crystal & space group & theory & remark & result & expt. \\
\hline
tetragonal AgCuZnSiTe$_{4}$ & I$\bar{4}$ & HSE06 & - & theoretical direct band gap 1.01 eV; crystal density 5.65 g cm⁻³; decomposition energy (negative if stable) 12 meV/atom & - \\
fergusonite GdNbO$_{4}$ & - & HSE06 & - & theoretical electronic band gap 5.25 eV & band gap 4.93 eV (monoclinic fergusonite, powder, UV-vis diffuse reflectance) \\
La2ZnO4 & Cmce & r2SCAN & - & total magnetic moment per atom 0.00 μ_B/atom & - \\
orthorhombic K$_{2}$ZnO$_{2}$ & Ibam & HSE06 & - & total magnetic moment per atom 0.00 μ_B/atom & - \\
NiAs-type BeSe & - & r2SCAN+rVV10 & - & cell volume per atom 14.7 Å^3/atom & - \\
orthorhombic Dy$_{6}$Ni$_{2}$Sn & Immm & r2SCAN & - & crystal density 8.89 g cm⁻³; density of states at the Fermi level 0.83 per eV per atom & - \\
monoclinic RePd$_{3}$ & C2/m & r2SCAN+rVV10 & - & total magnetic moment per atom 0.00 μ_B/atom & - \\
orthorhombic BaAg$_{2}$SiS$_{4}$ & I222 & HSE06 & - & theoretical direct band gap 2.25 eV; theoretical SOC-corrected band gap 1.94 eV & BaAg2SiS4 (I-42m): smallest direct gap 2.7 eV (powder, diffuse reflectance), band gap 2.2 eV (powder, diffuse reflectance) \\
tetragonal Hf$_{2}$TiO$_{6}$ & P4$_{2}$/mnm & the Bethe-Salpeter equation (on r2SCAN's bands) & - & BSE-calculated electron–hole binding energy of the lowest-lying spin-singlet exciton 0.701 eV; ΔE$_{ST}$ 78.2 meV; first bright exciton energy above S$_{1}$ 435 meV & - \\
tetragonal AgCuAl$_{2}$Te$_{4}$ & I$\bar{4}$ & HSE06 & - & theoretical electronic band gap 2.10 eV & - \\
tetragonal ZnIn$_{2}$SnP$_{4}$ & I$\bar{4}$ & r2SCANh & - & cell volume per atom 24.0 Å^3/atom & - \\
tetragonal Cu4ErGe2 & No. 136 & r2SCAN & - & shear modulus of elasticity 46 GPa; Young's modulus 123 GPa & - \\
tetragonal Nd$_{2}$BiO$_{2}$ & I4/mmm & r2SCAN & 4f moments left out & total magnetic moment per atom 0.00 μ_B/atom & - \\
orthorhombic Ba$_{2}$PrInSe$_{5}$ & Cmc2$_{1}$ & HSE06 & 4f levels left out & theoretical electronic band gap 1.90 eV & - \\
tetragonal Ga$_{2}$CS & I$\bar{4}$2d & r2SCAN & - & cell volume per atom 15.8 Å^3/atom & - \\
cubic Ti$_{2}$VW & Fm$\bar{3}$m & r2SCAN, with independent particles & - & film extinction coefficient at 193 nm 2.35; film n at 193 nm 0.76; film thickness required to reach an optical density of 3 at 193 nm 49 nm & - \\
rhombohedral Zn$_{4}$Se$_{3}$S & R3m & AMSET without the carriers' screening of phonons (r2SCAN's bands fitted to HSE06's, with spin-orbit coupling) & - & μ$_{p}$ at 600 K from AMSET 15 cm2/V·s; p-type PF_max (AMSET, 600 K) 5.9 μW/(cm K²); S (AMSET, p = 10¹⁹ cm⁻³, T = 600 K) 357 uV/K; peak p-type ZT at 600 K with an assumed lattice thermal conductivity 0.26; hole mobility μ$_{h}$ at 600 K along the second-highest-mobility axis (AMSET) 21 cm2/V·s; intrinsic hole–polar-phonon scattering rate at 600 K 142.7 per ps & - \\
tetragonal HfPd$_{5}$Ge & P4/mmm & r2SCAN & - & formation energy from the elements -0.74 eV/atom & - \\
tetragonal ZnAl$_{2}$SnP$_{4}$ & I$\bar{4}$2m & r2SCAN & - & B$_{0}$ 82 GPa & - \\
tetragonal NdZnAsO(102) slab & P4/nmm & r2SCAN & 4f levels left out & IP 3.86 eV & - \\
Ca3GeN3 & R-3 & MPB, on r2SCAN with the gap of HSE06 & - & lower wavelength bound of a waveguide's anomalous-dispersion regime 1361 nm & - \\
orthorhombic CaV$_{2}$O$_{5}$ & Pmmn & r2SCAN+U & - & B$_{0}$ 80 GPa & - \\
elpasolite-type K$_{2}$NaGaF$_{6}$ & - & r2SCAN & - & cell volume per atom 13.8 Å^3/atom & - \\
brownmillerite-type Ca$_{2}$Al$_{2}$O$_{5}$ & - & HSE06 & - & theoretical direct band gap 5.33 eV & - \\